Computed values

formula; space group; case; functional; S-wave velocity of the polycrystalline material [km/s]; Debye characteristic temperature from elastic data [K]; lab value
cubic Hg4Se3S; #215; -; PBEsol; 1.343; 148.4; -
monoclinic ScAlN2; #12; -; LDA; 4.807; 714.9; -
L12 Ag3Au; #221; -; PET-OMAD-S (machine-learned potential); 1.790; 234.6; -
HfTi3C4; Pm-3m; -; PET-OMAD-S (machine-learned potential); 4.479; 672.5; -
orthorhombic SrCaPd4P4; #65; -; PET-OMAD-S (machine-learned potential); 2.797; 363.9; -
cubic CaMgGe; #216; -; PET-OMAD-S (machine-learned potential); 2.979; 335.8; -
cubic Na3AgBr4; #221; -; PBEsol; 1.745; 199.2; -
cubic SrPb3Te4; #221; -; PBE; 1.724; 172.9; -
MgZnO2; P3m1; +0.75% biaxial strain in the (0001) plane; PBEsol; 3.148; 461.7; -
rhombohedral germanium telluride; -; (0001) plane strained biaxially by +1.6%; PBEsol; 1.922; 213.0; "unstrained GeTe (R3m): transverse speed of sound = 1.8 km/s (polycrystal, resonant ultrasound spectroscopy); unstrained GeTe (trigonal, distorted NaCl, R3m): Debye temperature = 205 K (calorimetric, 3-D Debye fit to heat capacity, 50 K to room temperature)"
Rb4IF3; Pm-3m; -; LDA; 1.673; 178.6; -
9R lithium metal; #166; -; PBEsol; 2.947; 362.4; Li (phase not stated): transverse speed of sound = 2820 m/s (83 K), Debye temperature = 344 K (low temperature limit)
cubic Na7LiSe4; #215; -; PET-OMat-S (machine-learned potential); 2.259; 253.4; -
cubic Li4MgZn3As4; #215; -; PET-OMAD-S (machine-learned potential); 3.008; 380.7; -
orthorhombic PtCuAl; #44; -; LDA; 2.363; 335.8; -
BaCO3; R3m; +4.5% uniaxial strain along [0001]; PBEsol; 2.337; 314.0; -
trigonal Al3AsSb2; #156; -; LAK; 3.085; 334.0; -
tetragonal GaAlN2; #123; (001) plane strained biaxially by -1.2%; PBEsol; 5.731; 914.5; -
tetragonal Sr5CaN2Bi2; #139; -; PBEsol; 2.680; 293.0; -
orthorhombic Al3PSb2; #44; -; PBEsol; 2.959; 331.1; -
trigonal Zr2N2S; #164; (0001) plane strained biaxially by +1.5%; PBEsol; 3.829; 520.7; -
rhombohedral AlBN2; #160; (0001) plane strained biaxially by +0.8%; PBEsol; 6.391; 1044; -
zinc-blende ZnS; #216; (001) plane strained biaxially by -2%; PBEsol; 2.818; 353.3; "unstrained ZnS (F-43m): transverse speed of sound = 2.776 km/s (295 K, Voigt-Reuss-Hill average of measured elastic constants); unstrained ZnS (zincblende, F-43m): Debye temperature = 300 K (300 K)"
orthorhombic NbMo; #67; -; PBEsol; 3.032; 399.0; Nb0.5Mo0.5 (alloy, bcc, Im-3m): Debye temperature = 380 K (calorimetric)